Bi (Pmma), starting from the P2/m structure by DFT (PBE) → average electron speed at the Fermi level 15.77 10⁵ m/s
Sb (Pm-3m), at 6 GPa by DFT-LDA → average volume per atom 26.1 Å^3/atom [observed: Sb (Pm-3m) at ambient pressure: volume = 31.55 Å³/atom (diffraction)]
NaLiSc₂Se₄ (P4/mmm) by r2SCAN meta-GGA → computed bandgap 0.17 eV
W₂Cr₅N₇ (P6̄m2) by r2SCAN meta-GGA → near-Fermi-level density of states (DOS, window half-width ≈ 0.4 eV) 0.791 states/eV per atom
Rh2O3 (R-3c), +1% biaxial strain in the (0001) plane by DFT (PBEsol) → lowest Γ-point phonon frequency excluding acoustic modes (imaginary reported as negative) 196.9 cm⁻¹
moissanite-6H (SiC) by DFT (PBE) → average volume per atom 10.5 Å^3/atom [observed: volume = 10.36 Å³/atom (6-layer polytype, diffraction)]
Cu by EAM (force field) → average volume per atom 11.8 Å^3/atom [observed: volume = 11.81 Å³/atom (diffraction)]
Ta₂Nb₂C₃Si (R3m) by MACE-MPA-0 (machine-learned potential) (remark: without LO-TO splitting) → highest phonon wavenumber at q = 0 (without LO–TO splitting) 612 cm⁻¹
YBa₂NbO₆ (P4/mmm) by DFT (PBEsol) → elastic tensor component C44 57.55 GPa
gamma′-Fe4N (Pm-3m), no spin by DFT (PBE) → unit cell dimension a 3.664 Å, density 8.013 g/cc, average nearest-neighbor distance 1.984 Å [observed: Fe4N (cubic, Pm-3m): a = 3.79 Å; Fe4N (roaldite, γ', Pm-3m): density = 7.21 g/cm³]
Pb2HgS2Te (P3m1) by PET-OMAD-S (machine-learned potential) (remark: without LO-TO splitting) → highest phonon wavenumber at q = 0 (without LO–TO splitting) 211 cm⁻¹
Cs₃MgBr₅ (I4/mcm) by DFT (PBEsol) (remark: doubtful) → directional harmonic mean hole mass ⟨1/m_h*⟩⁻¹ 2.370 m₀
BaPbHf₂O₆ (Amm2) by MACE-MPA-0 (machine-learned potential) → lowest Γ-point phonon frequency excluding acoustic modes (imaginary reported as negative) -28.21 cm⁻¹
Ru2Ir2Co (R3m) by r2SCAN meta-GGA → net spin moment 0.42 Bohr magnetons per atom
TiFeO₃ (R3c), (0001) plane strained biaxially by +1% by DFT (PBE) (remark: doubtful: the gap is so narrow that the bands may be crossed or inverted) → computed bandgap 0.13 eV
BaSrHf₂O₆ (P4/mmm), 6 GPa by r2SCAN meta-GGA → conduction-band effective mass 0.47 m₀
AuInSSe (P3m1) by PBE+D3(BJ) → average volume per atom 26.0 Å^3/atom
Ca2TiCrO6 (P4/mmm), at 4 GPa by DFT (PBE) → volume strain ε_V -2.130 %
AlB2-type MgB₂, uniaxially strained by +3% along [11̄00] by r2SCAN meta-GGA (remark: without LO-TO splitting) → highest phonon wavenumber at q = 0 (without LO–TO splitting) 702 cm⁻¹
GaAs, biaxially strained by +3% in the (001) plane, cell otherwise fixed by GFN1-xTB (tight binding) (remark: without LO-TO splitting) → highest phonon wavenumber at q = 0 (without LO–TO splitting) 192 cm⁻¹ [observed: unstrained GaAs (F-43m): highest zone-centre phonon = 269.1 cm⁻¹ (polycrystal, 295 K, micro-Raman)]
InP by PET-MAD-S 1.6+D3(BJ) (machine-learned potential) (remark: without LO-TO splitting) → highest phonon wavenumber at q = 0 (without LO–TO splitting) 297 cm⁻¹ [observed: highest zone-centre phonon = 305 cm⁻¹ (zinc blende, single crystal, 300 K, Raman scattering)]
IrPd2Au3 (C2/m) by DFT (PBEsol) → enthalpy of formation 0.14 eV atom⁻¹
Lu2GaAlO6 (R3) by r2SCAN meta-GGA → lowest Γ-point phonon frequency excluding acoustic modes (imaginary reported as negative) 122.8 cm⁻¹
Sr3CuFe2O6 (P4/mmm) by DFT (PBE) → average volume per atom 13.8 Å^3/atom